First-principles data

## potassium actinium uranium selenide K₂AcUSe₄ (#10)
r²SCAN+rVV10 results
net magnetic moment μ: 0.4 μB per atom

## manganese nickel antimonide MnNi₄Sb (#12)
DFT (r2SCAN) results
net magnetic moment μ: 0.0 μB per atom

## lanthanum platinum antimonide La₆PtSb₂ (#189)
r²SCAN+rVV10 results
net magnetic moment μ: 0.1 μB per atom

## rubidium mercury fluoride Rb₆HgF₁₂ (#148)
DFT (r2SCAN) results
net magnetic moment μ: 0.1 μB per atom

## potassium indium ruthenium oxide K₃In₃RuO₈ (#166)
DFT (r2SCAN) results
net magnetic moment μ: 0.1 μB per atom

## LiMgPdSn-type GaNiFeMn
DFT (r2SCAN) results
net magnetic moment μ: 1.0 μB per atom
observed: saturation moment per atom 0.8625 μB (5 K, SQUID magnetometry)

## CrGeOS (Amm2)
r²SCAN+rVV10 results
net magnetic moment μ: 0.0 μB per atom

## Sc8Ni2Zn (C2/m)
DFT (r2SCAN) results
net magnetic moment μ: 0.0 μB per atom

## Fe2IrCu (P4/mmm)
DFT (r2SCAN) results
net magnetic moment μ: 0.0 μB per atom

## Cs5Au2 (C2/c)
DFT (r2SCAN) results
net magnetic moment μ: 0.1 μB per atom

## rubidium neptunium iodide Rb₄NpI₇ (#12)
r²SCAN+U results
net magnetic moment μ: 0.3 μB per atom

## MnVF6 (P-1)
r²SCAN+U results
net magnetic moment μ: 0.0 μB per atom